Cu3Pt2Co2 in C2/m, ε_biax = -0.75% in the (001) plane / GGA-PBEsol / volume: 12.3 Å³ per atom
ZrNiGe in Pnma, +1% uniaxial strain along [010] / MACE-MPA-0 (machine-learned potential) / volume: 15.9 Å³ per atom
BaPb2Ta2O8 in R3m / HSE / volume: 17.3 Å³ per atom
MoTa5 in Cmmm / MACE-MPA-0 (machine-learned potential) / volume: 17.8 Å³ per atom
CoFeZr4 in I422 / EAM (force field) (remark: doubtful: it relaxed to a cell whose proportions differ from the given one's by over 8%) / volume: 18.1 Å³ per atom
RuMn5 in Amm2 / LDA / volume: 10.6 Å³ per atom
Mg2Pb2SSe3 in P4mm, at 4.5 GPa / GGA-PBEsol / volume: 22.5 Å³ per atom
Pb2SnO4 in I4/mmm / GGA-PBEsol / volume: 15.1 Å³ per atom
WCrZr10 in P-1 / r²SCAN / volume: 21.5 Å³ per atom
Nb7Ta2 in C2/m, at 6 GPa / GGA-PBEsol / volume: 17.0 Å³ per atom
NiCo3Ru3 in I4mm, ε_biax = -4.5% in the (001) plane / GGA-PBEsol / volume: 11.2 Å³ per atom
NbLuSe4 in C2/c, ε_biax = -1% in the (001) plane / PET-OMat-S (machine-learned potential) / volume: 24.1 Å³ per atom
In3Ga3Al4P6Sb4 in Cm / PET-OMat-S (machine-learned potential) / volume: 26.0 Å³ per atom
CdLiBN2 in I-4m2 / r2SCAN+rVV10 / volume: 14.7 Å³ per atom
Co2Ti5 in C2/c, at 5 GPa / HSEsol (remark: doubtful: the cell's symmetry or starting geometry may have kept it from a lower structure) / volume: 14.2 Å³ per atom
AuCsTe in Cmcm / GGA-PBEsol / volume: 41.4 Å³ per atom [expt.: AuCsTe (Pmma): volume 39.55 Å³/atom (diffraction)]
PbGeBr4 in C2/m / r2SCAN+rVV10+SOC / volume: 32.1 Å³ per atom
PtAg3Ga4 in R3 / SevenNet-l3i5 (machine-learned potential) / volume: 17.1 Å³ per atom
Cu2MgF12 in P-4m2 / rev-vdW-DF2 / volume: 13.3 Å³ per atom
Ti4MgCaO10 in Amm2, under uniaxial strain of +1% in the [001] direction / PET-OMat-S+D3(BJ) (machine-learned potential) / volume: 14.0 Å³ per atom
Bi3SbSe2Te4 in Pm, +2% biaxial strain in the (010) plane / rev-vdW-DF2 / volume: 33.4 Å³ per atom
Sn5Ge10Pb in P3m1, ε_biax = +2% in the (0001) plane / GGA-PBEsol / volume: 28.3 Å³ per atom
GaFeMn2 in P4/mmm / MACE-MPA-0 (machine-learned potential) / volume: 12.8 Å³ per atom
Nb4N3 in Cmmm / GGA-PBEsol / volume: 11.6 Å³ per atom
ScLaSrO4 in I4mm / GGA-PBEsol / volume: 14.3 Å³ per atom
Cd2SeTe in R3m / GGA-PBEsol / volume: 31.1 Å³ per atom
Cu4Ni3Mo in P-4m2 / r²SCAN (remark: doubtful) / volume: 11.6 Å³ per atom
rhombohedral sulfur, ε_biax = +0.75% in the (0001) plane / PET-OMAD-S+D3(BJ) (machine-learned potential) (remark: doubtful: it relaxed to a cell whose proportions differ from the given one's by over 8%) / volume: 20.1 Å³ per atom [expt.: unstrained S (R-3): volume 23.56 Å³/atom (183 K, diffraction)]
face-centered cubic molybdenum / GGA-PBEsol / volume: 15.5 Å³ per atom [expt.: Mo (Im-3m): volume 15.57 Å³/atom (diffraction)]
MoTi2Ge6 in C222, ε_biax = -1% in the (001) plane / r²SCAN / volume: 15.2 Å³ per atom
SbGaBr6 in R-3 / GGA-PBEsol / volume: 28.6 Å³ per atom
Ba2ZnN2 in I4/mmm / GGA-PBEsol / volume: 21.9 Å³ per atom [expt.: volume 22.51 Å³/atom (diffraction)]